Calculated properties

G₀W₀@r2SCAN run on cubic Bi12SiO20 (I23), on the r2SCAN structure finished: calculated minimum direct band gap = 4.14 eV
revPBE+D3 run on C15 HfCo2 (Fd-3m) finished: V/N = 13.1 A^3/atom [experiment: volume = 13.68 Å³/atom (diffraction)]
OFR2 run on monoclinic NbSe3 (P2_1/m) finished: elastic tensor component C33 = 90.1 GPa, elastic tensor component C44 = 32.5 GPa, elastic tensor component C66 = 13.6 GPa
LC-ωPBE run on monoclinic Ba2B6O9(OH)4 (P2_1), on the r2SCAN structure finished: calculated VBM–CBM gap = 12.92 eV